Computed values

Ac<sub>2</sub>MnO<sub>5</sub> [Pnma, #62] was studied in HSE06, where its calculated smallest direct gap equals 4.02 eV.
Within HSE06, Ag<sub>2</sub>Te<sub>4</sub>O<sub>11</sub> [P-1, #2] is found to have a calculated smallest direct gap of 2.95 eV.
Within HSE06, Sn<sub>3</sub>WO<sub>6</sub> [R-3, #148] is found to have a calculated smallest direct gap of 1.65 eV, a density of 7.06 g/cm^3 and a formation energy ΔE<sub>cp</sub> relative to the most competing phases of 141 meV atom⁻¹.
α-PbO [P4/nmm] was studied in HSE06+D3, where its calculated smallest direct gap equals 3.31 eV, its calculated E<sub>g</sub> (with SOC) equals 1.71 eV, its density equals 9.70 g/cm^3 and its formation energy ΔE<sub>cp</sub> relative to the most competing phases equals -173 meV atom⁻¹. As measured, it has a smallest direct gap of 2.84 eV (300 K, optical absorption), a band gap of 1.9 eV (litharge (α, tetragonal)) and a density of 9.3 g/cm³ (litharge (tetragonal)).